Calculated properties

compound; theory; lattice constant a [Å]; lattice constant c [Å]; measured
trigonal SrGe2; HSE; 4.116; 5.202; a = 4.104, c = 5.165 Å (experimental value quoted from Evers et al.)